According to PET-MAD-S 1.6 (machine-learned potential), PdAuSn8 (#21) has an atomic volume of 24.9 Å³ per atom.

At the PBE level, Sn4Se3S (#221) shows an atomic volume of 27.1 Å³ per atom.

At the MACE-MPA-0 (machine-learned potential) level, MnAs (#62) shows a formation enthalpy of -0.30 eV atom⁻¹. When MnAs (NiAs type, P63/mmc) is measured, the formation enthalpy is -57.7 kJ/mol (298 K).

At the HSE06 level, AlN (#216) (-1% biaxial strain in the (111) plane) shows a theoretical bandgap of 4.56 eV. Experimentally, unstrained AlN (zinc blende, F-43m) has a band gap of 5.34 eV (indirect).

According to GFN1-xTB (tight binding), Pb6SnSe7 (#139) (remark: without LO-TO splitting) has a highest-frequency Γ mode without LO–TO splitting of 189 cm^-1.

According to HSE06@PBE, MgZn3O4 (#38) (-2.4% uniaxial strain along [010]) has a theoretical bandgap of 2.97 eV. Experimentally, MgZn3O4 (alloy, P63mc) has a band gap of 3.83 eV (film, optical absorption).

According to PBEsol, RuNb2N3 (#139) has a density of states N(E) averaged over approximately E_F ± 0.2 eV of 0.501 states/eV per atom.

According to MACE-MPA-0 (machine-learned potential), CaPbHf2O6 (#123) has a formation enthalpy of -3.06 eV atom⁻¹.

According to WC, RbNdTe2 (R-3m) has a density of states N(E) averaged over approximately E_F ± 0.2 eV of 3.996 states/eV per atom, an avg. Fermi velocity v_F of 0.263 10⁵ m/s, a degree of spin polarisation around E_F of 100 % and a maximum atom-resolved spin moment of 3.207 Bohr magnetons.

At the PBE level, WMoO6 (#25) (-2.4% biaxial strain in the (001) plane) shows an atomic volume of 14.4 Å³ per atom.

At the PET-OMat-S (machine-learned potential) level, Hf2MoCN2 (#156) (-1.5% biaxial strain in the (0001) plane, other dimensions held) shows a strain energy of 10.12 meV/atom and an average in-plane stress (tensile positive) of -9.568 GPa.

According to LDA, In2Ga2SSe3 (#156) (-1% biaxial strain in the (0001) plane) has a strain energy of 1.658 meV/atom and an average in-plane stress (tensile positive) of -1.073 GPa.

According to SevenNet-0 (machine-learned potential), Al4PAs3 (#156) has a C44 of 31.48 GPa, a ν_H of 0.296, an empirical Vickers hardness estimate of 5.260 GPa, a longitudinal sound velocity v_l (polycrystalline) of 6.029 km s⁻¹, an aggregate shear-wave velocity V_S of 3.248 km s⁻¹ and a θ_D from elastic constants of 380.4 K.

At the PBE level, HfMoSe5 (Pm) (at 2.5 GPa) shows an atomic volume of 26.3 Å³ per atom.

At the HSE06 level, MnVO3 (#148) (on the lattice of MnNiO3) shows a magnetization M of 0.80 μ_B/atom.

According to r2SCAN+rVV10, CuFeC2O6 (#148) (on the lattice of MnFeC2O6) has a magnetization M of 0.50 μ_B/atom.

At the PBE+U level, K2CuV2O7 (P-421m) shows a theoretical k-mesh bandgap (can be wider than the actual bandgap, values under 0.1 eV given as 0) of 0.59 eV.

According to PET-OMAD-S+D3(BJ) (machine-learned potential), Al4P3As (#38) (remark: without LO-TO splitting) has a highest-frequency Γ mode without LO–TO splitting of 437 cm^-1.

According to SCAN, BiMn2SbO6 (#146) (spins ferromagnetic) has a maximum atom-resolved spin moment of 3.817 Bohr magnetons.

According to PET-MAD-S 1.6 (machine-learned potential), TiGe2O6 (#5) (+2.25% biaxial strain in the (001) plane, other dimensions held) has a strain energy of 2.664 meV/atom and an average in-plane stress (tensile positive) of 1.242 GPa.

At the r2SCAN level, TaNb2VO10 (#6) shows an atomic volume of 16.3 Å³ per atom.

At the PBE level, a sheet of In2Te3 (remark: without LO-TO splitting) shows a highest-frequency Γ mode without LO–TO splitting of 146 cm^-1.

At the PBE level, RuCo3Si4 (#146) (+1.5% biaxial strain in the (0001) plane) shows a strain perpendicular to the (0001) plane of -1.164 %.

At the PBE+D3(BJ) level, Pt4SSe4Te3 (#156) (+0.75% biaxial strain in the (0001) plane) shows an atomic volume of 21.0 Å³ per atom.